Task: estimate the DFT (PBEsol) result for In2Al4P3As3 (Cm).
Answer: hole effective mass (harmonic mean over directions) 0.239 m_0

Task: estimate the PBE+D3 result for monoclinic Cd3HgS3Se (Pm, #6) (under uniaxial strain of +3% in the [001] direction, other dimensions fixed).
Answer: hole effective mass (harmonic mean over directions) 0.194 m_0, E_strained − E_unstrained 5.593 meV/atom and σ_uniaxial (tensile > 0) 2.235 GPa

Q: What does optB86b-vdW give for monoclinic ZrTi3O8 (C2/m, #12) (biaxial ε∥ = +2%, (001) plane)?
A: The computed smallest direct gap is 1.921 eV.

Task: estimate the MACE-MPA-0 (machine-learned potential) result for hexagonal MgAl (P-6m2, #187).
Answer: heat of formation 0.04 eV per atom

When unstrained SiC (R3m) is measured, the volume is 10.36 Å³/atom (diffraction).
Task: estimate the non-SCC DFTB (tight binding) result for 4H-SiC (biaxial ε∥ = +1.5%, (0001) plane).
Answer: cell volume per atom 10.8 A^3/atom

Task: estimate the DFT (PBEsol) result for Co3Pd (Imm2) (spins alternating (100) planes).
Answer: density of states N(E) averaged over approximately EF ± 0.4 eV 1.906 states/eV per atom, largest single-site spin moment (m_max) 1.638 μ_B and total energy with respect to the ferromagnetically initialised solution 257.2 meV per Co atom

Q: What does SevenNet-l3i5 (machine-learned potential) give for orthorhombic PbCaH4 (Pmn21, #31)?
A: The lowest zone-centre optic mode frequency (negative when imaginary) is 16.79 cm-1.

Q: What does DFT (PBE) give for an isolated sheet of Hf2N2ClBr?
A: The mean 2D Young's modulus is 127.3 N/m.